ordered Mg0.5Zn0.5SnO2 (Imm2, No. 44)
functional: HSE06+D3
calculated smallest direct gap: 2.684 eV

h-BN (P63/mmc)
functional: HSE06@PBE
calculated smallest direct gap: 4.854 eV
observed: BN (hexagonal (h-BN), P63/mmc): smallest direct gap = 6.45 eV (film, doped, 300 K, photocurrent excitation spectroscopy)

InB3N4 (Amm2), +0.75% biaxial strain in the (010) plane
functional: B1WC
calculated smallest direct gap: 2.118 eV

NbTa2SbO10 (Cm, No. 8)
functional: SCAN
calculated smallest direct gap: 2.666 eV

In2AlBN4 (Amm2)
functional: TPSS
calculated smallest direct gap: 0.428 eV

silver aluminum disulfide (AgAlS2) (Pna21, No. 33), -1.5% uniaxial strain parallel to [001]
functional: HSE12s
calculated smallest direct gap: 3.546 eV
energy relative to the unstrained cell: 1.316 meV/atom
uniaxial stress, positive in tension: -1.286 GPa
observed: unstrained AgAlS2 (chalcopyrite, I-42d): band gap = 3.13 eV

lanthanum trifluoride (LaF3) (P63/mmc, No. 194), +1% uniaxial strain parallel to [0001]
functional: GW (G0W0 from PBEsol)
calculated smallest direct gap: 10.76 eV
median energy of the optical transitions: 16.20 eV
observed: unstrained LaF3 (P-3c1): optical gap = 10.1 eV (295 K, synchrotron VUV absorption edge)

tetrafluoroethene (C2F4) (P21/c, No. 14), under 4 GPa
functional: DD-PBE0
calculated smallest direct gap: 9.702 eV

C8H5ClN4 (P-1, No. 2), biaxial ε_∥ = +0.5%, (001) plane
functional: DFT-LDA
calculated smallest direct gap: 2.460 eV

Zn5BeSe2Te4 (P3m1, No. 156)
functional: evGW0@r2SCAN
calculated smallest direct gap: 2.129 eV

stannous oxide (SnO) (Pmn21, No. 31)
functional: HSE06+D3(BJ)
calculated smallest direct gap: 2.758 eV
observed: SnO (P4/nmm): smallest direct gap = 2.27 eV

MgHg2Zn3Te6 (Pmm2), at 2 GPa
functional: HSE06 hybrid DFT
calculated smallest direct gap: 1.468 eV

ordered Cd0.5Hg0.5Te0.75S0.25 (P1, No. 1), -1% uniaxial strain parallel to [001]
functional: HSE03
calculated smallest direct gap: 0.558 eV

AuCa2O2I (R-3m, No. 166), biaxial ε_∥ = +0.75%, (10-10) plane
functional: DFT (PBEsol)
calculated smallest direct gap: 2.664 eV

carbon diselenide (CSe2) (R-3c, No. 167), under 1 GPa
functional: HSE06+D3
calculated smallest direct gap: 3.006 eV

Sc2Si4O11 (P-1), +1.6% uniaxial strain along [100]
functional: DSH
calculated smallest direct gap: 8.443 eV

ScSiSe3 (R-3, No. 148)
functional: DFT-LDA
calculated smallest direct gap: 1.263 eV

MgCdS2 (P4/mmm)
functional: DFT (PBEsol)
remark: doubtful: the gap is so narrow that the bands may be crossed or inverted
calculated smallest direct gap: 1.415 eV

RhAgRb2F6 (Fm-3m, No. 225)
functional: M08-SO
calculated smallest direct gap: 8.004 eV

chalcopyrite CuBSe2 (I-42d, No. 122), biaxial ε_∥ = +0.5%, (100) plane
functional: HSE06 hybrid DFT
calculated smallest direct gap: 2.451 eV
median energy of the optical transitions: 6.290 eV
energy relative to the unstrained cell: 0.864 meV/atom
mean in-plane stress, positive in tension: 0.785 GPa

Bi3SbTe3 (P21/m)
functional: r2SCAN meta-GGA
calculated smallest direct gap: 0.735 eV

SnCdTlKTe4 (I222, No. 23)
functional: DFT-LDA
calculated smallest direct gap: 1.083 eV

CH7F5N6O2S (P-1, No. 2), under 1 GPa
functional: DFT-LDA
calculated smallest direct gap: 3.195 eV

ordered Cd0.4Zn0.6Se0.6Te0.4 (Cm, No. 8), constrained to the Mg2Zn3Se3Te2 lattice
functional: r2SCAN meta-GGA
calculated smallest direct gap: 1.250 eV

Na4GaCl5 (C2/m), +1% biaxial strain in the (001) plane
functional: HSE06 hybrid DFT
calculated smallest direct gap: 4.917 eV
energy relative to the unstrained cell: 0.442 meV/atom
mean in-plane stress, positive in tension: 0.438 GPa

WZr3N6 (Cmc21, No. 36)
functional: r2SCAN0
calculated smallest direct gap: 3.909 eV

PtTiS2Se2 (P-3m1, No. 164), biaxial ε_∥ = -2.25%, (11-20) plane
functional: B3LYP
calculated smallest direct gap: 0.538 eV

orthorhombic tantalum(V) nitride, +1.5% uniaxial strain parallel to [100]
functional: HSE06@PBE
calculated smallest direct gap: 2.603 eV

IrBiS (P213), -2.4% uniaxial strain along [001]
functional: TASK
calculated smallest direct gap: 1.509 eV

HgTlNO3Cl2 (P63/mmc, No. 194)
functional: CAM-B3LYP
calculated smallest direct gap: 7.984 eV

stibnite antimony(III) sulfide (Pnma, No. 62), [001], [010] shear strain component = +1.5%
functional: CAM-B3LYP
calculated smallest direct gap: 4.516 eV
observed: unstrained Sb2S3 (Pnma): smallest direct gap = 1.72 eV (single crystal, optical absorption)

Ge9C (I-4, No. 82)
functional: HSE06 hybrid DFT
calculated smallest direct gap: 1.175 eV